First-principles data

r2SCAN+D3(BJ) run on C30H16N9 in P-1 finished: average volume per atom = 11.1 Å³ per atom [expt.: volume = 11.43 Å³/atom (100 K, diffraction)]
GGA-PBEsol run on Ti-Ta-Mo compound TiTa₂Mo in Fm-3m finished: longitudinal sound speed in the polycrystalline material = 4.733 km/s, polycrystalline transverse sound velocity = 2.217 km/s, Debye temperature from elastic wave velocities = 291.8 K
PBEsol+DMFT run on Fe-Co-Pt compound FeCo₃Pt₃ in R3m, same cell size and shape as FeCo₃Ni₃ finished: largest long-lived d-shell local moment in the paramagnetic state = 0.754 Bohr magnetons, maximum equal-time d-shell moment = 1.955 Bohr magnetons, quasiparticle mass enhancement 1/Z = 1.715
GGA-PBEsol run on Ti₄InN₂S in P-6m2, +1.2% (11-20) biaxial strain finished: calculated E_g = 0.00 eV
GGA-PBEsol run on GaAl₅B₂N₈ in P3m1 finished: average volume per atom = 9.5 Å³ per atom
r²SCAN run on magnesium manganese mercury telluride (MgMn₃Hg₂Te₆) in C2, same cell size and shape as MgCd₃Hg₂Te₆ finished: net magnetic moment μ = 1.25 μB/atom
GGA-PBEsol run on hafnium zirconium titanium oxide (HfZrTiO₆) in I4mm (remark: doubtful) finished: directional harmonic mean hole mass ⟨1/m_h*⟩⁻¹ = 0.645 mₑ
PET-OMat-S (machine-learned potential) run on W-Ru-Co compound WRuCo in P6₃/mmc finished: compression modulus = 285 GPa